compound; space group; method; V/N [Å³ per atom]; expt.
Ba3Zr2S7; No. 63; r2SCAN+rVV10; 26.6; Ba3Zr2S7 (I4/mmm): volume = 26.55 Å³/atom (295 K, diffraction)